Q: What does r²SCAN give for the (11-20) surface of MgZnO2 [P3m1] (8.2 Å film) (remark: doubtful: it includes the strain energy of another functional's geometry)?
A: The E_surf is 1.35 J/m².

Task: estimate the PET-OMat-S (machine-learned potential) result for ordered Hg0.8Zn0.2Se [No. 160].
Answer: heat of formation -0.28 eV/atom

Q: What does GGA-PBEsol give for the (010) surface of ScCu2AlO4 [C2/m] (6.1 Å film)?
A: The ionization potential (IP) is 4.53 eV.

Q: What does r²SCAN give for an isolated sheet of HfSnMoS6?
A: The ionization potential (IP) is 5.86 eV.

Q: What does GGA-PBEsol give for ScIn2GaO6 [No. 146]?
A: The a-axis lattice constant is 5.347 Å and the unit-cell edge length c is 14.17 Å.

Q: What does HSE06+D3(BJ) give for Ga substituting for Sn (next to 4 S and 2 Se) in Sn4S5Se3 [R3m] (12.5% Ga) (remark: doubtful)?
A: The calculated largest energy gap near the Fermi level is 0.640 eV, the total spin moment per cell is 1 Bohr magnetons and the highest spin moment of any atom is 0.244 Bohr magnetons.
Experiment gives undoped SnS1.25Se0.75 (alloy, P-3m1) an optical gap of 1.71 eV (300 K, piezoreflectance).

Task: estimate the GGA-PBEsol result for CsRbO2 [Imm2].
Answer: directionally averaged hole effective mass (harmonic mean) 1.785 m₀, Hill shear modulus 5.30 GPa, isotropic Young's modulus in the Voigt–Reuss–Hill (VRH) scheme 14.90 GPa, Poisson's ratio (Hill) 0.405 and isotropic aggregate V_P 2.744 km s⁻¹

Task: estimate the GGA-PBE result for ZrTaCN [No. 156].
Answer: a-axis lattice constant 3.139 Å, unit-cell edge length c 5.469 Å, mass per unit volume 10.61 g cm⁻³, mean nearest-neighbour distance 2.242 Å and minimum nearest-neighbour distance 2.210 Å

Q: What does GGA-PBE give for ZrAs2S6 [No. 84] (remark: doubtful)?
A: The mean high-frequency relative permittivity is 7.457 and the static refractive index n(0) averaged over directions is 2.731.

Q: What does r²SCAN give for ordered In0.5Al0.5Sb(11-20) [No. 156] (4.5 Å film)?
A: The E_surf is 0.42 J/m².

Task: estimate the CHGNet 0.3.0 (machine-learned potential) result for ordered PbSe0.5Te0.5(11-20) [No. 166] (6.7 Å film).
Answer: E_surf 0.20 J/m²

Q: What does DFT-LDA give for Si2CGe [No. 31] (remark: doubtful: it includes the strain energy of another functional's geometry)?
A: The heat of formation is 0.24 eV/atom.

Q: What does PBE+D3(BJ) give for neutral Mo on the vanadium site in MoVS4 [No. 187] (24-atom cell)?
A: The density of states N(E) averaged over approximately E_F ± 0.4 eV is 0.320 states/eV per atom, the degree of spin polarisation around E_F is -7.43 %, the total spin moment per cell is 0.805 Bohr magnetons and the highest spin moment of any atom is 0.242 Bohr magnetons.

Task: estimate the GGA-PBEsol result for ordered W0.5Mo0.5N [No. 25].
Answer: lowest optical-branch frequency at the BZ center (negative for an imaginary mode) 77.98 cm⁻¹

Q: What does GGA-PBEsol give for ordered NiGe0.5Si0.5 [No. 31]?
A: The a-axis lattice constant is 3.372 Å, the b lattice parameter is 5.251 Å, the unit-cell edge length c is 5.634 Å, the mass per unit volume is 7.262 g cm⁻³, the mean nearest-neighbour distance is 2.295 Å and the minimum nearest-neighbour distance is 2.256 Å.

Task: estimate the r²SCAN+rVV10 result for a neutral In-site vacancy (site 3 of 4) in In2GaAs3 [No. 8] (36-atom cell, from the pure elements) (remark: doubtful: it includes the strain energy of another functional's geometry).
Answer: formation energy E_f 3.92 eV

Task: estimate the r²SCAN result for ordered In0.5Al0.5P0.5Sb0.5(11-20) [No. 160] (4.3 Å film).
Answer: ionization potential (IP) 5.55 eV

Q: What does GGA-PBE give for Y3In2Al2GaN8 [Cm]?
A: The m_e* is 0.50 m₀.

Task: estimate the r²SCAN result for Nb4CN2 [No. 119].
Answer: density of states N(E) averaged over approximately E_F ± 0.4 eV 0.437 states/eV per atom

Task: estimate the vdW-DF-cx result for a neutral Ti-on-Ga antisite in Ti2GaC MAX phase [P63/mmc] (32-atom cell).
Answer: density of states N(E) averaged over approximately E_F ± 0.4 eV 0.494 states/eV per atom

Q: What does GGA-PBEsol give for neutral Si on the Co site in CoNiSi4 [No. 123] (24-atom cell)?
A: The density of states N(E) averaged over approximately E_F ± 0.4 eV is 0.270 states/eV per atom.

Task: estimate the WC result for LiCoPO4(100) [No. 82] (11.9 Å film).
Answer: ionization potential (IP) 5.48 eV

Task: estimate the GGA-PBEsol result for SnGe2SeTe2(010) [No. 8] (8.3 Å film).
Answer: ionization potential (IP) 4.70 eV

Q: What does vdW-DF-C09 give for S-site N (site 2 of 3) in ordered PtS1.5Te0.5 [No. 156] (1 in 12)?
A: The density of states N(E) averaged over approximately E_F ± 0.4 eV is 0.280 states/eV per atom.